compound; symmetry; case; functional; result; observed
SrCd2Br6; P-31m; -; rev-vdW-DF2; E_f -1.3 eV atom⁻¹; -
CdAl2Se4; I-42m; -; HSE06+D3; "calculated smallest valence-to-conduction band separation at the same k-point 2.88 eV; D_calc 4.69 g/cm^3; decomposition energy (negative if stable) 21 meV atom⁻¹"; "CdAl2Se4 (I-4): band gap = 3.07 eV (single crystal, 85 K, transmittance and reflectance); CdAl2Se4 (tetragonal, chalcopyrite type, I-4): density = 4.54 g/cm³ (calculated from X-ray cell)"
thorium copper phosphide (ThCu2P2); P4/nmm; -; r2SCAN meta-GGA; E_f -0.7 eV atom⁻¹; -
Ag(100)|MgO|NiO|NiO at +1% strain; -; -; PBE+U; "electron work function 3.53 eV; ΔE_ord 60.6 meV; stress in the film 0.773 N/m; work of separation per unit area 0.380 J m⁻²"; -
TiPt2Al7 intermetallic; I4/mmm; -; r2SCAN meta-GGA; cell volume per atom 17 Å³ per atom; -
Al2Ga2AsSb3 on GaIn3P2As2 at +1% strain, cation first; -; -; DFT (PBEsol); strain magnitude in the barrier 1.42 %; -
Ca2P2F13Cl; P-1; -; PBEsol, at the excited state's structure; energy gap from the Ce³⁺ 5d level up to the bottom of the conduction band 1.72 eV; -
ZnP2H4; I-42d; -; r2SCAN meta-GGA; E_f -0.1 eV atom⁻¹; -
barium copper mercury oxide (Ba2CuHgO4); P4/mmm; -; r2SCAN meta-GGA; calculated Eg 0.4 eV; -
YTeO3F; P21/m; (100) facet; band alignment (HSE06, as a correction to r2SCAN+rVV10); "barrier height min(Φe, Φh) from GaAs at the HSE06 level 0.77 eV; HSE06 conduction band offset relative to GaAs for the most stable surface 0.77 eV; HSE06 hole injection barrier from GaAs at the lowest-energy surface 2.20 eV"; -
KLu4Au5 intermetallic; P4/mmm; (001) facet, a different cut; r2SCAN+rVV10; surface energy 0.8 J m⁻²; -
Cu2PS3; C2/m; -; r2SCAN meta-GGA; cell volume per atom 18 Å³ per atom; -